With MACE-MPA-0+D3(BJ) (machine-learned potential), we obtain for Bi4S3Te3 (R3m) an E_form of -0.38 eV atom⁻¹.

Calculations on 2H-gold (+5.4% shear strain between [1-100] and [0001]) with r²SCAN (remark: without LO-TO splitting) yield an ω_max(Γ) of 137 cm-1.

With GGA-PBE, we obtain for GaIn2N3 (gallium indium nitride) (P-3m1) (on the lattice of AlIn2N3) (remark: doubtful) an electron effective mass m* of 0.09 m_e.

With GGA-PBEsol, we obtain for SnGe2SiO8 (Imm2) a V/N of 9.7 Å3/atom.

Calculations on Si4C3Ge (Amm2) with GGA-PBEsol yield a V/N of 12.5 Å3/atom.

Calculations on the Mn-Fe-Ni compound MnFeNi6 (Fm-3m) with GGA-PBE yield a C44 of 134.4 GPa, a highest spin moment of any atom of 3.214 Bohr magnetons, a Poisson's ratio from the Hill-averaged bulk and shear moduli of 0.277, a longitudinal sound speed in the polycrystalline material of 6.108 km/s, a v_t (polycrystal) of 3.391 km/s and a θ_D^el of 501.9 K.

Calculations on La2Mn2O7 (Fd-3m) (on the lattice of Y2Mn2O7) with r2SCAN+rVV10 yield a net magnetization of 0.55 μB per atom.

With GGA-PBE, we obtain for SrEu3O4 (Pm-3m) (on the lattice of BaEu3O4) a bulk elastic modulus of 67 GPa.

Calculations on Mo2SSe3 (P3m1) (-1.5% biaxial strain in the (0001) plane) with SevenNet-0+D3(BJ) (machine-learned potential) yield an E(ε) − E(0) of 6.267 meV/atom and a half-trace of the in-plane stress tensor (compression negative) of -3.515 GPa.

Calculations on the Ni-Ag-Cu-In compound NiAgCu2In2 (P-6m2) with GGA-PBEsol yield an electronic density of states near the Fermi level (within about 0.2 eV) of 0.331 states/eV per atom.

Calculations on Ta3CN2 (Amm2) (-0.5% biaxial strain in the (001) plane) with GGA-PBE yield a longest center-to-vertex distance in the Ta coordination polyhedron of 2.188 angstrom and an out-of-plane strain normal to (001) of 0.368 %.

With rVV10, we obtain for ZrPtSe4 (zirconium platinum selenide) (P2/m) an E_form of -0.74 eV atom⁻¹.

Calculations on ZrTiSi2 (zirconium titanium silicide) (P21/m) (-4.5% biaxial strain in the (100) plane) with GGA-PBEsol yield a longest center-to-vertex distance in the Si coordination polyhedron of 2.915 angstrom and an out-of-plane strain normal to (100) of 2.618 %.

Calculations on Hf4S7Se (P3m1) (-2.25% biaxial strain in the (0001) plane, other dimensions held) with PBE+D3(BJ) (remark: doubtful) yield a static dielectric constant κ of 34.0.

Calculations on trichromium silicide (Pm-3n) with r²SCAN yield a V/N of 11.2 Å3/atom. In the lab, it shows a volume of 11.81 Å³/atom (diffraction).

With PET-OMat-S (machine-learned potential), we obtain for Zn2SSe (P3m1) a V/N of 21.9 Å3/atom.